Calculated properties

[evGW0@r2SCAN] GeIBr2 (C2/m, no. 12), at 2 GPa: theoretical smallest direct gap = 4.596 eV
[PBE0] ferroelectric thiourea (CH4N2S): theoretical smallest direct gap = 5.349 eV
[SOGGA11] pseudobrookite Sc2TiO5, +2.4% biaxial strain in the (001) plane: theoretical smallest direct gap = 3.255 eV
[GW (G0W0 from HSE06)] MgLa2HfO6 (R-3, no. 148), on the lattice of MgLa2GeO6: theoretical smallest direct gap = 7.071 eV
[rVV10] Sb4TeSe3Cl4 (P3m1, no. 156), -2.4% biaxial strain in the (0001) plane: theoretical smallest direct gap = 0.835 eV
[r2SCAN] Na2CaGe (Fm-3m, no. 225): theoretical smallest direct gap = 0.450 eV
[BLYP] B3 MgTe, at 1.5 GPa: theoretical smallest direct gap = 2.451 eV; vs expt.: MgTe (zincblende, F-43m) at ambient pressure: band gap 3.4 eV (direct, low temperature)
[HSE06+D3] Ga5Al3Se7S (P3m1, no. 156): theoretical smallest direct gap = 1.820 eV, hole mass (harmonic mean over directions) = 0.720 m_e
[DD-PBE0] Ca2CdO3 (P-3m1, no. 164), on the lattice of Ca2MgO3: theoretical smallest direct gap = 5.388 eV
[HSE06] La2ScGaO6 (C2/m): theoretical smallest direct gap = 5.759 eV, hole mass (harmonic mean over directions) = 1.202 m_e
[HSE06+D3] C8H8O2Te2 (P-1, no. 2), +0.5% biaxial strain in the (001) plane: theoretical smallest direct gap = 1.285 eV
[HSE06] BaCaSnO4 (Cmc21, no. 36), on the lattice of BaSrSnO4: theoretical smallest direct gap = 4.248 eV
[r2SCAN] AuS2TaO7 (Cmcm, no. 63), on the lattice of AgS2TaO7: theoretical smallest direct gap = 1.726 eV
[sX-LDA] C5H7F2N5 (Pnma, no. 62): theoretical smallest direct gap = 4.152 eV, hole mass (harmonic mean over directions) = 3.239 m_e
[PBEsol] triclinic CaGe2O5, +3% biaxial strain in the (010) plane: theoretical smallest direct gap = 2.253 eV
[HSE06] CsKBa2Sb2 (P-6m2): theoretical smallest direct gap = 1.142 eV
[GW (G0W0 from PBEsol)] Y2Se3 (P-3m1, no. 164): theoretical smallest direct gap = 2.519 eV, median energy of the optical transitions = 5.426 eV
[r2SCAN] BaCa3Ge4O12 (Pm, no. 6), -3.6% biaxial strain in the (100) plane, other dimensions held: theoretical smallest direct gap = 2.631 eV
[HSE06] Zr3GeO8 (I-42m, no. 121), +1.2% shear strain between [001] and [110]: theoretical smallest direct gap = 5.980 eV, energy relative to the unstrained cell = 0.129 meV/atom, shear stress = 0.308 GPa
[optB88-vdW] CO2 (P42/mnm, no. 136), at 4 GPa: theoretical smallest direct gap = 7.047 eV
[r2SCAN0+SOC] Ta4Os2NiPdSn4 (I-4, no. 82): theoretical smallest direct gap = 1.950 eV
[HSE06] GeBi2Te4 (R-3m, no. 166), +2% biaxial strain in the (10-10) plane: theoretical smallest direct gap = 1.156 eV, hole mass (harmonic mean over directions) = 0.305 m_e; vs expt.: unstrained GeBi2Te4 (trigonal, R-3m): band gap 0.19 eV
[PBEsol0] BaSrHfS4 (P21/m): theoretical smallest direct gap = 4.057 eV
[HSE06] In3Ga3Al4P6As4 (Cm, no. 8): theoretical smallest direct gap = 1.791 eV
[r2SCAN] Ba2ScTaO6 (P4/mmm, no. 123), -1.5% uniaxial strain along [001]: theoretical smallest direct gap = 1.562 eV; vs expt.: unstrained Ba2ScTaO6 (Fm-3m): band gap 4.66 eV (powder, diffuse reflectance)
[HSE06] BaF2 (P63/mmc): theoretical smallest direct gap = 8.182 eV, hole mass (harmonic mean over directions) = 2.343 m_e, median energy of the optical transitions = 15.26 eV; vs expt.: BaF2 (Fm-3m): smallest direct gap 11.0 eV (far-UV reflectance)
[HSE06+D3(BJ)] C14H10N4O4 (P-1): theoretical smallest direct gap = 4.214 eV
[HSE06] Pb2Ca2SbBiSe (I4mm): theoretical smallest direct gap = 0.889 eV
[HSE06] AuScO2 (R-3m, no. 166): theoretical smallest direct gap = 2.951 eV, hole mass (harmonic mean over directions) = 0.393 m_e, shear modulus (Hill average) = 48.25 GPa, Young's modulus (Hill average) = 130.6 GPa, elastic constant C11 = 217.7 GPa, elastic constant C12 = 72.98 GPa
[HSE03] AlInSi2Te6 (P312, no. 149): theoretical smallest direct gap = 1.198 eV
[evGW0@r2SCAN] Ba3ZrTi2O9 (Amm2, no. 38): theoretical smallest direct gap = 4.053 eV
[revM06] Cs4CdZnSi2 (C2/m, no. 12): theoretical smallest direct gap = 2.023 eV